crystal	space group	case	method	remark	result	experimental value
HfPt2Ni intermetallic	P4/mmm	-	r²SCAN	-	lattice constant a 3.937 Å; c-axis length 3.879 Å; crystal density 17.33 g/cm³; mean nearest-neighbour distance 2.763 Å; mean bond length at the Hf site for 12-fold coordination 2.770 Å	-
Si2Ge3C	Imm2	at 20 GPa	GFN1-xTB (tight binding)	-	calculated energy gap 0.00 eV	-
RhK2O2F	P-3m1	-	HSE06	-	calculated energy gap 3.26 eV	-
Ca2AgSn intermetallic	P4/mmm	-	rev-vdW-DF2	doubtful: it includes the strain energy of another functional's geometry	formation enthalpy -0.54 eV per atom	-
tungstenite (WS2)	P63/mmc	+2% uniaxial strain along [1-100], other dimensions held	r²SCAN+D3(BJ)	-	elastic strain energy 5.397 meV atom⁻¹; applied uniaxial stress (σ > 0 for tension) 4.836 GPa	-
lead sulfide (PbS2)	Fd-3m	-	r²SCAN	-	lattice constant a 10.82 Å; crystal density 5.683 g/cm³; mean nearest-neighbour distance 2.686 Å; mean bond length at the S site for 3-fold coordination 2.686 Å	-
sodium molybdenum fluoride (Na2MoF5)	P4/mmm	-	PBEsol	not the ground state	lowest q = 0 optical phonon frequency ν_opt (minus sign if imaginary) -127.0 1/cm	-
AuCu intermetallic	Pm-3m	-	r²SCAN	-	atomic volume 14.5 Å³/atom	AuCu (P4/mmm): volume 14.39 Å³/atom (diffraction)